DFT results

PET-OMat-S (machine-learned potential) run on lead tin titanium oxide (Pb2SnTiO6) in R3m, No. 160, +0.8% uniaxial strain parallel to [0001] finished: atomic volume = 13.6 A^3/atom
DFT (LDA) run on tin silicide (SnSi3) in P-4m2, No. 115 finished: atomic volume = 22.7 A^3/atom
DFT-PBEsol run on Mn2OSe in P-4m2, No. 115, (001) biaxial strain, ε = +2% finished: atomic volume = 15.8 A^3/atom
DFT-PBE run on cubic perovskite SrZrO3, P = 5 GPa finished: atomic volume = 14.0 A^3/atom; vs experimental value: SrZrO3 (Pnma) at ambient pressure: volume = 13.79 Å³/atom (diffraction)
SevenNet-0 (machine-learned potential) run on Sr2TiSnO6 in P4/mmm finished: atomic volume = 13.1 A^3/atom
PET-OMat-S (machine-learned potential) run on SnGeSi in Cm, No. 8 finished: atomic volume = 26.4 A^3/atom
DFT-PBE run on SrZn2Ge2 in I4/mmm finished: atomic volume = 21.0 A^3/atom
DFT-PBEsol run on barium cobalt nickel arsenide (BaCoNiAs2) in I-4m2, No. 119 finished: atomic volume = 19.3 A^3/atom
TPSS run on tetragonal PbTiO3 in P4mm finished: atomic volume = 12.5 A^3/atom; vs experimental value: volume = 12.63 Å³/atom (diffraction)
DFT-PBEsol run on nickel cobalt silicide (NiCoSi4) in P4/mmm, No. 123 finished: atomic volume = 12.6 A^3/atom
DFT-PBEsol run on Ti-Ta-Nb-Ru compound TiTaNbRu3 in Amm2, No. 38, (010) biaxial strain, ε = -3.6% finished: atomic volume = 14.5 A^3/atom
DFT (LDA) run on Pb8SeTe7 in C2/m, No. 12, +1.6% uniaxial strain parallel to [010] finished: atomic volume = 31.6 A^3/atom
DFT-PBE run on hexagonal WN in P-6m2, No. 187 finished: atomic volume = 10.4 A^3/atom; vs experimental value: volume = 10.23 Å³/atom (diffraction)
MACE-MPA-0 (machine-learned potential) run on Hf2Si2SeS in P4mm, No. 99, +0.5% uniaxial strain parallel to [001] finished: atomic volume = 17.4 A^3/atom
PET-OMAD-S (machine-learned potential) run on magnesium zinc nitride (MgZn2N2) in P-3m1, No. 164 finished: atomic volume = 10.8 A^3/atom
MACE-MPA-0 (machine-learned potential) run on BaB2S4 in Cc, +2.4% biaxial strain in the (100) plane finished: atomic volume = 23.0 A^3/atom; vs experimental value: unstrained BaB2S4 (Cc): volume = 20.99 Å³/atom (diffraction)
rigid-ion Morse (force field) run on Sn2GeSiO8 in Pm, No. 6 finished: atomic volume = 10.4 A^3/atom
RPBE run on Fe-Co-Ni compound Fe2Co3Ni3 in P-4m2, No. 115 finished: atomic volume = 11.4 A^3/atom
PET-OMat-S (machine-learned potential) run on BaSrHf2O6 in P4/mmm, P4/mmm order with 33% unlike pairs finished: atomic volume = 14.5 A^3/atom
PET-OMat-S (machine-learned potential) run on niobium chromium carbide (NbCr3C4) in Pmmm, No. 47 finished: atomic volume = 9.4 A^3/atom
DFT-PBEsol run on Ta-Mo-Ir-Co compound TaMoIr3Co3 in Amm2, No. 38, (010) biaxial strain, ε = +0.75% finished: atomic volume = 13.2 A^3/atom
PET-OMAD-S (machine-learned potential) run on Ba2SrSi6 in P-3m1 finished: atomic volume = 23.9 A^3/atom
DFT (LDA) run on InGaSSe in R3m, No. 160 finished: atomic volume = 24.2 A^3/atom
MACE-MPA-0 (machine-learned potential) run on SnSiO4 in P63mc, No. 186 finished: atomic volume = 22.9 A^3/atom
DFT-PBEsol run on CoPd3Ge2Si2 in Pm, No. 6, P = 3 GPa finished: atomic volume = 14.1 A^3/atom
rSCAN run on AuSn2 in Fm-3m finished: atomic volume = 25.5 A^3/atom; vs experimental value: AuSn2 (Pbca): volume = 23.72 Å³/atom (diffraction)
PET-OMat-S+D3(BJ) (machine-learned potential) run on Mg7SeTe6 in R-3m, No. 166, (0001) biaxial strain, ε = +1.2% finished: atomic volume = 25.0 A^3/atom
DFT-PBEsol run on cubic perovskite CaRuO3 finished: atomic volume = 11.6 A^3/atom; vs experimental value: CaRuO3 (Pnma): volume = 11.29 Å³/atom (diffraction)
DFT-PBEsol run on NiAl2 in I4/mmm finished: atomic volume = 13.1 A^3/atom
DFT-PBEsol run on Hf3GeO8 in Cmmm, No. 65, P = 3 GPa finished: atomic volume = 10.1 A^3/atom
DFT (r2SCAN) run on CuPt-ordered GaAlAs2 in R3m finished: atomic volume = 23.4 A^3/atom
vdW-DF run on V-Mo-Zn compound VMoZn6 in P4/mmm, No. 123, (100) biaxial strain, ε = +2.4% finished: atomic volume = 15.1 A^3/atom